[PBE0] stannic oxide (P6_222, hexagonal): theoretical smallest direct gap = 4.358 eV; vs experiment: SnO2 (rutile, P42/mnm): band gap = 3.8 eV (powder, UV-vis-NIR diffuse reflectance)
[PBE+U] magnesium hafnate (I4/mcm, tetragonal): theoretical smallest direct gap = 2.084 eV
[HSE06@PBE] Tl2As2SnS6 (P-3, trigonal), (0001) plane strained biaxially by +2.4%: theoretical smallest direct gap = 1.437 eV; vs experiment: unstrained Tl2As2SnS6 (P-3): band gap = 1.68 eV (powder, diffuse reflectance)
[r2SCAN] VMgAsO6 (Cm, monoclinic), +1.5% strain along the [001] axis, no transverse cell relaxation: theoretical smallest direct gap = 2.538 eV
[HSE06] TiSO5 (Pnma, orthorhombic): theoretical smallest direct gap = 3.632 eV
[PBE0] Ba2ScNbO6 (Fm-3m), on the lattice of Ba2YNbO6: theoretical smallest direct gap = 4.708 eV
[HSE06+D3(BJ)] vanadia (Pmmn, orthorhombic), in the Ta2O5 lattice: theoretical smallest direct gap = 2.471 eV; vs experiment: unstrained V2O5 (Pmmn): smallest direct gap = 2.3 eV (powder, diffuse reflectance)
[PBEsol] ordered In0.5Ga0.5N (P3m1, trigonal), (10-10) plane strained biaxially by +1%: theoretical smallest direct gap = 0.186 eV; vs experiment: In0.5Ga0.5N (alloy, wurtzite, P63mc): band gap = 1.75 eV (film, 295 K, optical absorption)